Simulation summary

titanium mononitride, +3.6% isotropic strain within the (001) plane | SCAN | volume: 10 Å³ per atom [measured: unstrained TiN (Fm-3m): volume = 9.51 Å³/atom (diffraction)]